Computed values

| Formula | Symmetry | System | Theory | Remark | Result | experiment |
|---|---|---|---|---|---|---|
| cubic KTaO3 | - | started as P4mm | PET-OMat-S (machine-learned potential) | - | average volume per atom 13.1 Å³/atom | volume = 12.69 Å³/atom (298 K, diffraction) |
| rhombohedral InAl4P5 | R3m, rhombohedral | - | PET-OMAD-S (machine-learned potential) | - | lowest optical-branch frequency at the BZ center (negative for an imaginary mode) 48.09 cm-1 | - |
| rhombohedral Ge9Sn5 | R3m, rhombohedral | - | PET-OMAD-S (machine-learned potential) | without LO-TO splitting | maximum zone-center phonon frequency (no LO-TO splitting) 262 cm-1 | - |
| cubic perovskite BaNbO3 | Pm-3m, cubic | at 10 GPa | r²SCAN | without LO-TO splitting | maximum zone-center phonon frequency (no LO-TO splitting) 594 cm-1 | - |
| tetragonal Li2AgSO4F | P-42m, tetragonal | - | HSE06 | doubtful: the cell and its end members may not have kept one structure | energy relative to the composition-weighted average of Ag3SO4F and Li3SO4F in their P-43m forms 53.20 meV atom⁻¹ | - |
| rhombohedral CaNi4O8 | R-3m, rhombohedral | - | PBEsol+DMFT | - | theoretical band gap 0.69 eV | - |
| monoclinic Pt3S4Se2 | C2/m, monoclinic | - | rVV10 | - | highest phonon frequency at q = 0 for the cell used in the calculation 315.7 cm-1 | - |
| orthorhombic WGeSi | F222, orthorhombic | - | PBEsol | - | longitudinal sound velocity v_l (polycrystalline) 5.571 km s⁻¹; polycrystalline transverse sound velocity 3.030 km s⁻¹; elastic Debye temperature θ_D 416.1 K | - |